{"compound": "Sc₃IrO", "space_group": "Cmcm", "method": "r2SCAN", "ρ × λ (worst axis) [×10⁻¹⁶ Ω m²]": 37.3}
{"compound": "SrIn₄", "space_group": "C2/m", "method": "r2SCAN", "formation enthalpy [eV/atom]": -0.4}
{"compound": "BaPdS₂", "space_group": "Cmcm", "method": "r2SCAN+rVV10", "electron effective mass m_e* along the c direction [mₑ]": 0.38, "electron effective mass along a [mₑ]": 0.75, "electron m* (∥ b) [mₑ]": 0.88}
{"compound": "U₂Ta₆O₁₉", "space_group": "Cmcm", "method": "r2SCAN+U", "remark": "One structure of this formula that might lie lower, U2Ta6O19 (from the Materials Project, space group P6_3/mcm, with 54 atoms in its primitive cell), went uncalculated, so the energy above the hull may be too low", "formation energy relative to the convex hull [meV/atom]": 0.0}